First-principles data

[GGA-PBE] TaMoS4, ultrathin sheet, +1% in-plane uniaxial strain perpendicular to the shortest lattice vector, other dimensions fixed: density of electronic states g(E) within roughly 0.2 eV on either side of the Fermi level = 0.436 states/eV per atom, strain energy Es = 1.130 meV per atom, σ2D (uniaxial, tensile positive) = 1.229 N/m
[GGA-PBE] hexagonal LaNi3Pb2 (No. 191), at 1.5 gigapascals: lattice parameter a = 5.811 Å, length of lattice vector c = 4.097 Å, theoretical density = 10.11 g cm⁻³, nearest-neighbor distance averaged over all atoms = 2.766 Å, shortest Pb nearest-neighbour distance = 2.648 Å, maximum first-shell bond length around lead = 2.648 Å
[GGA-PBEsol] tetragonal Ag6InPb (No. 123): calculated electronic band gap = 0.00 eV
[GGA-PBE] InGaSe2, sheet, -1.6% uniaxial strain in its plane, at right angles to a shortest lattice vector (remark: doubtful): VBM depth below vacuum = 5.86 eV
[PW91] hexagonal TiTa8AlC6 (No. 187): net magnetic moment μ = 0.03 μ_B/atom
[r²SCAN] orthorhombic SnSe (No. 63), uniaxial strain ∥ [100]: -1%: calculated electronic band gap = 0.55 eV [experimental value: unstrained SnSe (orthorhombic layered (GeS type), Pnma): band gap 0.8 eV (single crystal, 300 K, optical reflectance)]
[r²SCAN] orthorhombic Cs2Te3 (No. 36), under +2.25% shear between [100] and [010]: hole eff. mass (directional harmonic avg.) = 1.280 m0, strain energy Es = 0.543 meV per atom, shear component of the stress tensor = 0.163 GPa
[HSE] trigonal Sn3S2Se4 (No. 164): calculated electronic band gap = 1.24 eV
[GGA-PBEsol] orthorhombic Y2Re2AlSb (No. 38): mean atomic volume = 20.5 Å³ per atom
[GGA-PBEsol] monoclinic Ag2NiSn (No. 6), +1.5% biaxial strain parallel to (001): maximum first-shell bond length around tin = 3.052 Å, εzz (z normal to the (001) plane) = -1.734 %
[PET-OMAD-S (machine-learned potential)] TiS (P-6m2) (remark: without LO-TO splitting): highest-frequency Γ mode without LO–TO splitting = 392 1/cm
[r²SCAN] rhombohedral ordered Sn0.3Si0.7 (No. 160): mean atomic volume = 24.3 Å³ per atom
[GGA-PBEsol] Mg3ZnO4 (P4/mmm): E_f = -2.47 eV atom⁻¹
[PET-MAD-S 1.6 (machine-learned potential)] monoclinic Ni5Ge3 (No. 15), -3% biaxial strain parallel to (100): strain energy Es = 15.85 meV per atom, half-trace of the in-plane stress tensor (compression negative) = -7.326 GPa
[MACE-MPA-0 (machine-learned potential)] tetragonal Pb2TiSnO6 (No. 107), +1.6% biaxial strain parallel to (001): mean atomic volume = 13.7 Å³ per atom
[GFN1-xTB (tight binding)] monoclinic NbMoS4 (No. 8) (remark: doubtful: it relaxed to a cell whose proportions differ from the given one's by over 8%): calculated electronic band gap = 0.00 eV
[r2SCAN+rVV10] rhombohedral ReCl6 (No. 148), at 4 gigapascals: net magnetic moment μ = 0.14 μ_B/atom
[LDA] trigonal ordered Ga0.5In0.5Sb (No. 156) (remark: without LO-TO splitting): highest-frequency Γ mode without LO–TO splitting = 212 1/cm
[SCAN] monoclinic Zr2Ti2Pt3Si5 (No. 5), constrained to the Zr2Ti2Ge3Si5 lattice: density of electronic states g(E) within roughly 0.4 eV on either side of the Fermi level = 0.632 states/eV per atom
[MACE-MPA-0 (machine-learned potential)] Ga3AlAs3Sb (P3m1): arithmetic mean of the Voigt and Reuss shear moduli = 27.74 GPa, Young's modulus (Voigt–Reuss–Hill average) = 71.57 GPa, C11 = 92.91 GPa, C12 = 41.35 GPa, C13 = 29.68 GPa, C33 = 125.3 GPa
[SevenNet-l3i5 (machine-learned potential)] tetragonal BaVBi2 (No. 139) (remark: without LO-TO splitting): highest-frequency Γ mode without LO–TO splitting = 161 1/cm
[rev-vdW-DF2] ZrNb2N3 (P-3m1): density of electronic states g(E) within roughly 0.2 eV on either side of the Fermi level = 0.457 states/eV per atom
[HSE06@PBE] ordered In0.5Ga0.5S0.5Se0.5, ultrathin sheet: calculated electronic band gap = 2.19 eV
[rigid-ion Morse (force field)] monoclinic TiGeO4 (No. 14), uniaxial strain ∥ [100]: -3%: strain energy Es = 9.944 meV per atom, σ_uniaxial (tensile > 0) = -10.82 GPa
[PET-MAD-S 1.6 (machine-learned potential)] trigonal Ga6N2As3Sb (No. 156): arithmetic mean of the Voigt and Reuss shear moduli = 33.88 GPa, Young's modulus (Voigt–Reuss–Hill average) = 88.69 GPa, C11 = 114.2 GPa, C12 = 64.82 GPa, C13 = 43.34 GPa, C33 = 168.0 GPa
[GGA-PBE] YCoGa9 (P63/mmc): mean atomic volume = 17.9 Å³ per atom
[r²SCAN] monoclinic In5GaAs6 (No. 8), +1.2% biaxial strain parallel to (001): maximum first-shell bond length around indium = 2.683 Å, εzz (z normal to the (001) plane) = -0.672 %
[GGA-PBEsol] hexagonal RuCo3 (No. 187): net magnetic moment μ = 0.00 μ_B/atom
[GGA-PBE] rhombohedral Nb2MnCoSb2 (No. 160), uniaxial strain ∥ [11-20]: +1.5%: mean atomic volume = 17.9 Å³ per atom
[GGA-PBE] hexagonal PdSe (No. 194), uniaxial strain ∥ [0001]: -1%: average vF = 4.476 10⁵ m/s, strain energy Es = 0.574 meV per atom, σ_uniaxial (tensile > 0) = -1.016 GPa
[PET-OMat-S (machine-learned potential)] monoclinic ordered PtNiSi0.5Ge1.5 (No. 6) (remark: without LO-TO splitting): highest-frequency Γ mode without LO–TO splitting = 366 1/cm
[rev-vdW-DF2] AlN, ultrathin sheet, biaxially strained in plane by -0.8% (remark: without LO-TO splitting): highest-frequency Γ mode without LO–TO splitting = 895 1/cm